Computed values

According to LDA, Al4S3Se3 (space group P2/m) has a volume of 19.5 Å³/atom.
As measured, unstrained BaZrO3 (Pm-3m) has a volume of 14.73 Å³/atom (diffraction). At the LDA level, cubic barium zirconate (+0.8% strain applied along the [111] axis) shows a volume of 14.5 Å³/atom.
According to PBE+D3(BJ), AsSbSe3 (space group R3m) has a volume of 24.2 Å³/atom.
When unstrained YRh3B (Pm-3m) is measured, the volume is 14.44 Å³/atom (diffraction). According to PBEsol, cubic perovskite YRh3B (biaxially strained by +1.5% in the (110) plane) has a volume of 14.5 Å³/atom.
According to r2SCAN, Cu2ZnTiS4 (space group I-42m) has a volume of 18.8 Å³/atom.
Experiment gives unstrained SiO2 (P6222) a volume of 13.23 Å³/atom (diffraction). At the PBE level, high quartz (silica) (+2.4% strain applied along the [1-100] axis) shows a volume of 14.1 Å³/atom.
Experiment gives unstrained AgF (Fm-3m) a volume of 14.89 Å³/atom (diffraction). At the PET-MAD-S 1.6 (machine-learned potential) level, rock-salt silver fluoride (-2.4% strain applied along the [001] axis) shows a volume of 14.9 Å³/atom.
In experiments on FeF2 (P42/mnm), the volume is 12.17 Å³/atom (diffraction). According to r2SCAN, rutile iron(II) fluoride (space group P4_2/mnm) has a volume of 12.0 Å³/atom.
In experiments on CdS (P63mc), the volume is 25.12 Å³/atom (diffraction). At the PBE level, wurtzite cadmium sulfide (space group P6_3mc) shows a volume of 26.1 Å³/atom.
According to PBEsol, HgZn3S2Te2 (space group P3m1) has a volume of 25.1 Å³/atom.
Experimentally, CrBO3 (R-3c) has a volume of 8.59 Å³/atom (diffraction). At the PBEsol level, chromium borate (space group R-3c) shows a volume of 8.5 Å³/atom.
As measured, SrZrO3 (Pnma) has a volume of 13.79 Å³/atom (diffraction). According to PBEsol, SrZrO3 (space group Imma) has a volume of 15.3 Å³/atom.
At the MACE-MPA-0 (machine-learned potential) level, CaPt5 (space group P6/mmm) shows a volume of 18.6 Å³/atom.
According to SevenNet-l3i5 (machine-learned potential), MgSiNi3 (space group Pm-3m) has a volume of 14.1 Å³/atom.
At the LDA level, IrCuAl6 (space group P-6m2) shows a volume of 15.0 Å³/atom.
At the PET-OMat-S (machine-learned potential) level, Sc4PdGe8 (space group Pmm2) (pressure: 5 GPa) shows a volume of 17.6 Å³/atom.
As measured, unstrained ZrFe6Ge6 (P6/mmm) has a volume of 13.59 Å³/atom (diffraction). At the PBEsol level, ZrFe6Ge6 (space group P6/mmm) (+2.4% biaxial strain in the (11-20) plane) shows a volume of 13.4 Å³/atom.
As measured, unstrained HgCl (I4/mmm) has a volume of 27.35 Å³/atom (diffraction). According to SevenNet-0+D3(BJ) (machine-learned potential), HgCl (space group I4/mmm) (+2% biaxial strain in the (100) plane) has a volume of 27.9 Å³/atom.
Experimentally, TiO2 (P42/mnm) has a volume of 10.41 Å³/atom (diffraction). At the PBE level, titanium dioxide (space group Fd-3m) shows a volume of 24.7 Å³/atom.
According to MACE-MPA-0 (machine-learned potential), Ti2Ta2Si3Ge (space group Pmm2) (biaxially strained by +3.6% in the (001) plane) has a volume of 16.3 Å³/atom.
At the WC level, CdHgS2 (space group R3m) (+1% strain applied along the [11-20] axis) shows a volume of 24.8 Å³/atom.
According to PET-MAD-S 1.6 (machine-learned potential), orthorhombic La-123 (-3% strain applied along the [001] axis) has a volume of 13.5 Å³/atom.
At the vdW-DF-cx level, TaRuIrCo (space group Pmmm) (pressure: 7.5 GPa) shows a volume of 13.4 Å³/atom.
At the PET-OMat-S+D3(BJ) (machine-learned potential) level, LuCuPI (space group P3m1) shows a volume of 25.1 Å³/atom.